DFT results

MgIn2SnAs4 [I-42m], +0.5% biaxial strain in the (001) plane
functional: DFT-LDA
volume: 27 Å³/atom

Pb3ZnSeTe3 [Cm]
functional: MACE-MPA-0 (machine-learned potential)
volume: 35 Å³/atom

BeSiAs$_2$ [Pna2$_1$]
functional: r2SCAN meta-GGA
volume: 19 Å³/atom

Ca$_4$Pt$_2$FeNiN$_2$ [I4/mmm]
functional: r2SCAN meta-GGA
volume: 18 Å³/atom

ordered Mg$_{0.5}$Zn$_{1.5}$Pd [P6/mmm]
functional: HISS
volume: 16 Å³/atom

ordered Ba$_{0.5}$Sr$_{0.5}$Ag$_2$S$_2$ [C2/m]
functional: HSE06 hybrid DFT
volume: 23 Å³/atom

NbTiGe [I4/mmm]
functional: vdW-DF-cx
volume: 16 Å³/atom

PtIn2 [Fm-3m]
functional: N12
volume: 22 Å³/atom
measured: volume = 21.48 Å³/atom (diffraction)

LuPd2Au [C2/m]
functional: r2SCAN+SOC
volume: 17 Å³/atom

ordered SrPdSb$_{0.25}$As$_{0.75}$ [Imm2]
functional: HSE06 hybrid DFT
volume: 25 Å³/atom

As$_2$SSe$_2$ [Immm]
functional: MACE-MPA-0 (machine-learned potential)
volume: 23 Å³/atom

Mg3PtZn3Ge2 [P-62m]
functional: r2SCAN meta-GGA
volume: 17 Å³/atom

SrClBr [P4/nmm]
functional: PET-MAD-S 1.6 (machine-learned potential)
volume: 31 Å³/atom

NaErO$_2$ [I4$_1$/amd]
functional: LDA+U
volume: 13 Å³/atom
measured: NaErO2 (C2/c): volume = 13.45 Å³/atom (diffraction)

B1 MgO, +1% uniaxial strain parallel to [111]
functional: PET-OMat-S (machine-learned potential)
volume: 10 Å³/atom
measured: unstrained MgO (Fm-3m): volume = 9.35 Å³/atom (300 K, diffraction)

beta-oxalic acid (C$_2$H$_2$O$_4$), pressure: 2 GPa
functional: MACE-MPA-0+D3(BJ) (machine-learned potential)
remark: doubtful: it relaxed to a cell whose proportions differ from the given one's by over 8%
volume: 10 Å³/atom
measured: C2H2O4 (P21/c) at ambient pressure: volume = 9.57 Å³/atom (156 K, diffraction)

ordered LiGeAs$_{0.75}$P$_{0.25}$ [R3m]
functional: r2SCAN meta-GGA
volume: 20 Å³/atom

ordered Mg$_{0.25}$Zn$_{0.75}$S$_{0.5}$Te$_{0.5}$ [Amm2]
functional: HSE06 hybrid DFT
volume: 25 Å³/atom

AgSnGaF6 [P312]
functional: r2SCAN meta-GGA
volume: 15 Å³/atom

HfRuGa5 [P4/mmm]
functional: HSE06 hybrid DFT
volume: 17 Å³/atom

ordered MgS$_{0.25}$Se$_{0.5}$Te$_{0.25}$ [C2/m]
functional: PET-OMAD-S (machine-learned potential)
volume: 21 Å³/atom

YRu$_2$B$_2$ [I4/mmm]
functional: HSE06 hybrid DFT
volume: 15 Å³/atom

Mo$_2$RuAl$_9$ [P312]
functional: r2SCAN+SOC
volume: 15 Å³/atom

V3AgCu [I4mm]
functional: DFT-LDA
volume: 13 Å³/atom